Calculated properties

compound	symmetry	system	method	remark	result	measured
NaNbO2	P63/mmc	-	r2SCAN+rVV10	-	average volume per atom 10.8 Å3/atom	volume 11.01 Å³/atom (diffraction)
K2Cu9CdV6O26	Pm	-	r2SCAN+U	-	conduction band edge spin splitting 0.09 eV	-
YFe2Al2B	P4/mmm	-	r²SCAN	-	average volume per atom 14.7 Å3/atom	-
Fe4Si	I4/m	-	r²SCAN	-	energy of the lowest non-altermagnetic order relative to the lowest altermagnetic order -271.8 meV per magnetic atom	-
GaAlP2	P-4m2	-	r²SCAN	-	D_calc 3.23 g/cc; energy above the lowest-energy combination of other phases 4 meV per atom; crystal binding energy relative to isolated atoms 3.93 eV atom⁻¹	-
Mn2Al3	P4132	(100) surface	r²SCAN	-	surface energy σ 1.53 J/m2	-
spinel ZnGa2O4	-	(100) surface	r²SCAN	may be polar	surface energy σ 1.89 J/m2	-
ordered Ta0.5Nb0.5C	R-3m	-	r²SCAN	-	formation energy from the elements -0.66 eV atom⁻¹	-
ordered Cd0.8Zn0.2S	I-4	(310) surface	r2SCAN+rVV10	-	surface energy σ 0.76 J/m2	-
Sc3NiSi3	C2/m	-	r²SCAN	-	D_calc 3.95 g/cc; energy above the lowest-energy combination of other phases -1 meV per atom; crystal binding energy relative to isolated atoms 5.28 eV atom⁻¹; D(EF) 0.47 per eV per atom	-
Hf2Co7	Fmmm	(131) surface	r²SCAN	-	electron work function 4.23 eV	-
La2Co2O3Te2	I4/mmm	(105) surface	r²SCAN	-	surface energy σ 0.54 J/m2	-
Ti8CN7	Fm-3m	-	r²SCAN	-	D_calc 5.36 g/cc; energy above the lowest-energy combination of other phases 1 meV per atom; crystal binding energy relative to isolated atoms 6.75 eV atom⁻¹; D(EF) 0.38 per eV per atom	-
Y3Fe2Si3	Cmcm	-	r²SCAN	-	B0 93 GPa	-
V3N2	Pmn21	-	r²SCAN	-	B0 225 GPa	-
Ca2PbO4	Pbam	-	DD-r2SCANH with spin-orbit coupling	-	calculated Eg 3.59 eV	band gap 2.94 eV (orthorhombic, powder)